A Ru dopant on a Ti site in tetragonal TiS2 (space group No. 141) (1 out of 8) was studied in DFT-HSE06 (remark: doubtful: the moment doesn't fit the electron count, so bands are partly filled on this k-mesh), where its calculated widest band gap in the vicinity of the Fermi level equals 0.265 eV, its calculated ε(lowest unoccupied) − ε(highest occupied) equals 0.000 eV, its net μ_spin per cell equals 1 Bohr magnetons and its maximum local spin moment equals 0.840 Bohr magnetons. Measurements on undoped TiS2 (C6, P-3m1) find an optical gap of 0.7 eV (298 K, Ti1+xS2, x near 0).

Within TM, the monoclinic In3Au6Sb2 (010) surface (space group No. 14) (film thickness 11.3 Å) (remark: doubtful) is found to have a D(E) averaged from about 0.2 eV below to about 0.2 eV above EF of 0.324 states/eV per atom.

hexagonal ZrPo (space group No. 194) was studied in HSE03, where its calculated electronic band gap equals 0.00 eV.

Cu substituting for Ag in AgGa6Sn (space group P4/mmm) (1 in 4) was studied in DFT-HSE06 (remark: doubtful: it includes the strain energy of another functional's geometry), where its substitution energy equals 0.08 eV.

A Si dopant on a Ge site (9-fold site) in monoclinic Au2Sr2Ge3 (space group No. 11) (1 out of 12) was studied in DFT-PBEsol, where its D(E) averaged from about 0.4 eV below to about 0.4 eV above EF equals 0.340 states/eV per atom.

Within BLYP, a Mn dopant on a Sc site in monoclinic AuScCaTe3 (space group No. 11) (1 out of 4) (remark: doubtful: the moment doesn't fit the electron count, so bands are partly filled on this k-mesh) is found to have a net μ_spin per cell of 4.299 Bohr magnetons and a maximum local spin moment of 4.072 Bohr magnetons.

Within DSH, α-MoNiO4 is found to have a calculated widest band gap in the vicinity of the Fermi level of 5.104 eV, a calculated ε(lowest unoccupied) − ε(highest occupied) of 5.104 eV and a maximum local spin moment of 1.840 Bohr magnetons. Measurements on MoNiO4 (C2/m) find a band gap of 2.2 eV and an ordered moment of 1.45 μB (for Ni, 1.5 K, neutron powder diffraction).

A (001)-cut slab of TiErGe (approximately 8 Å thick, with Gd on the outermost Er sites) was studied in DFT-PBEsol, where its net spin moment equals 2.25 μB/atom.

Within PBEsol+DMFT, a neutral native O interstitial in trigonal MnBaS2O8 (space group No. 150) (supercell size: 36 atoms) is found to have a maximum dynamically screened moment of a d shell in the paramagnetic state of 4.856 Bohr magnetons and a largest instantaneous d-shell magnetic moment of 4.870 Bohr magnetons.

the tetragonal ZrNaRb2OF5 (100) surface (space group No. 107) (film thickness 12.3 Å) was studied in DFT-HSE06, where its calculated direct band gap equals 5.813 eV.

Within AM05, rhombohedral CdPbSTe (space group No. 160) (remark: doubtful: the gap is so narrow that the bands may be inverted) is found to have an electron band mass of 0.18 m₀.

Within DFT-r2SCAN, a (110)-cut slab of AlAu2Ti (approximately 9 Å thick, with Ga on the outermost Al sites) is found to have a D(E) averaged from about 0.2 eV below to about 0.2 eV above EF of 0.544 states/eV per atom, a degree of spin polarisation around EF of 35.37 % and a maximum local spin moment of 1.081 Bohr magnetons.

A Mg dopant on a Na site (site 2 of 2) in rhombohedral SnCaNa2Br6 (space group No. 146) (1 out of 6) was studied in revM06 (remark: doubtful), where its calculated widest band gap in the vicinity of the Fermi level equals 3.181 eV.

Within vdW-DF-C09, triclinic As9Se2S4 (space group No. 2) is found to have a calculated electronic band gap of 0.00 eV.

Fe6Co2N (space group I4/mmm) was studied in DFT-PBEsol, where its ΔEf equals -0.04 eV per atom.

A neutral Ag monovacancy (site 3 of 3) in tetragonal Ag5Sc4Mg (space group No. 123) (supercell size: 40 atoms) was studied in DFT-r2SCAN, where its D(E) averaged from about 0.4 eV below to about 0.4 eV above EF equals 0.776 states/eV per atom.